First-principles data

Within r2SCAN meta-GGA, calcium ferrite-type magnesium aluminate is found to have a volume per atom of 8.6 Å3/atom. In experiments on MgAl2O4 (Fd-3m), the volume is 9.87 Å³/atom (diffraction).
Within r2SCAN+rVV10, MnGeSb$_{2}$ (I$\bar{4}$2d) is found to have a volume per atom of 29.4 Å3/atom.
Be$_{15}$AlSb$_{5}$O$_{28}$ (R3m) was studied in r2SCAN meta-GGA, where its volume per atom equals 9.4 Å3/atom.
Within r2SCAN+rVV10, TiRu$_{2}$O$_{7}$ (Pnna) is found to have a volume per atom of 10.5 Å3/atom.
Within r2SCAN+rVV10, Hf$_{2}$SnO$_{6}$ (P2$_{1}$/c) is found to have a volume per atom of 11.6 Å3/atom.
Within r2SCAN meta-GGA, 2H-YCuO2 (P63/mmc) is found to have a volume per atom of 15.3 Å3/atom.
Within r2SCAN meta-GGA, Mg$_{2}$ZrO$_{3}$ (I$\bar{4}$m2) is found to have a volume per atom of 10.7 Å3/atom.
Within DFT (PBEsol), LiMnC (P4/nmm) is found to have a volume per atom of 10.1 Å3/atom.
ordered Mg$_{0.25}$Hg$_{0.75}$O (C2) was studied in r2SCAN+rVV10, where its volume per atom equals 13.9 Å3/atom.
Within r2SCAN meta-GGA, OsNbO$_{4}$ (Pc) is found to have a volume per atom of 11.2 Å3/atom.
Y$_{2}$VMnC$_{3}$ (C2/m) was studied in r2SCAN meta-GGA, where its volume per atom equals 13.9 Å3/atom.
Within r2SCAN+D4, bismuth antimonide (BiSb) (Pmma) is found to have a volume per atom of 33.6 Å3/atom.
Within r2SCAN+rVV10, Ag$_{2}$Pt$_{3}$S$_{4}$ (P2$_{1}$/c) is found to have a volume per atom of 18.1 Å3/atom.
AgCu2PO4 (P-1) was studied in r2SCAN+rVV10, where its volume per atom equals 11.7 Å3/atom.
Ca2AlAsO6 (Cc) (no spin) was studied in r2SCAN meta-GGA, where its volume per atom equals 10.2 Å3/atom.
Ga7C (Cm) was studied in r2SCAN meta-GGA, where its volume per atom equals 18.6 Å3/atom.